First-principles data

MACE-MPA-0 (machine-learned potential) gives PtFe<sub>15</sub> (Pm-3m, No. 221) a bulk modulus of 200 GPa.

Stillinger-Weber (force field) gives Zn3Se2Te (P3m1) a bulk modulus of 77 GPa.

r2SCAN+D3(BJ) predicts that ScInSe<sub>3</sub> (R3m, No. 160) has a bulk modulus of 37 GPa.

PET-OMat-S (machine-learned potential) predicts that LiCu<sub>4</sub>S<sub>4</sub> (P-3m1, No. 164) has a bulk modulus of 52 GPa.

SevenNet-0 (machine-learned potential) predicts that Cs<sub>2</sub>NaNbOH<sub>5</sub> (I4mm, No. 107) has a bulk modulus of 12 GPa.

rigid-ion Morse (force field) predicts that zirconium germanate (I4<sub>1</sub>/amd, No. 141) has a bulk modulus of 234 GPa. Experiment gives ZrGeO4 (I41/a) a bulk modulus of 238 GPa (high-pressure angle-dispersive powder X-ray diffraction).

PBEsol gives SrMnO3 (R-3c) (remark: not the ground state) a bulk modulus of 186 GPa. Measurements on SrMnO3 (4-layer polytype, P63/mmc) find a bulk modulus of 115.6 GPa (powder, synchrotron XRD in diamond anvil cell).

r2SCAN predicts that MgAu<sub>2</sub>Al (Fm-3m, No. 225) has a bulk modulus of 117 GPa.

PET-OMat-S (machine-learned potential) predicts that PtPd<sub>3</sub>Fe<sub>4</sub> (I4/mmm, No. 139) has a bulk modulus of 97 GPa.

PBEsol predicts that TaAg (P4/mmm, No. 123) has a bulk modulus of 179 GPa.

r2SCAN predicts that Rh<sub>5</sub>PtAl<sub>6</sub> (Cmmm, No. 65) has a bulk modulus of 212 GPa.

PBEsol predicts that Ce2Ir3PdSi4 (P-4m2) has a bulk modulus of 176 GPa.

HSE06 gives Ti2CoAl5 (C2/m) a bulk modulus of 123 GPa.

PET-OMat-S (machine-learned potential) gives Ca2FeBiO6 (C2/m) (remark: not the ground state) a bulk modulus of 128 GPa.

PBEsol predicts that RuPd<sub>4</sub>PtSi<sub>3</sub> (Amm2, No. 38) has a bulk modulus of 205 GPa.

PET-OMAD-S (machine-learned potential) gives In<sub>3</sub>AlP<sub>2</sub>Sb<sub>2</sub> (P3m1, No. 156) a bulk modulus of 53 GPa.